Simulation summary

Within DFT-PBEsol, cubic Li₂WO₄ (Fd3̄m) (ε_biax = +2.4% in the (001) plane, all other strains zero) is found to have a strain energy per atom of 4.674 meV/atom and an average in-plane stress (tensile positive) of 3.205 GPa. When unstrained Fe0.75Co0.25 (alloy, Im-3m) is measured, the saturation moment per atom is 2.45 μB (magnetization). tetragonal CoFe₃ (P4/mmm) (under biaxial strain of +1.5% in the (001) plane) was studied in DFT-PBEsol, where its net spin moment equals 2.29 μB per atom. rock-salt BaS (Fm-3m) (+2% uniaxial strain along [001], other dimensions held) was studied in PET-MAD-S 1.6 (machine-learned potential), where its strain energy per atom equals 3.761 meV/atom and its applied uniaxial stress (σ > 0 for tension) equals 1.738 GPa. Within WC, orthorhombic W₂CoPt (Pmm2) is found to have a computed electronic band gap of 0.00 eV. Within DFT-PBE, InGaAlN3 (P3m1) is found to have an elastic-constant Debye temperature TD of 635.9 K. Within DFT-PBE, cubic S (Pm3̄m) (remark: doubtful) is found to have a mean magnitude of the group velocity on the Fermi surface of 15.11 10⁵ m/s. Fe2CO (R-3m) was studied in DFT (LDA), where its mean atomic volume equals 8.2 Å³/atom. Within vdW-DF-cx, Ba2LaRuO6 (P-1) is found to have a formation energy from the elements of -2.67 eV/atom.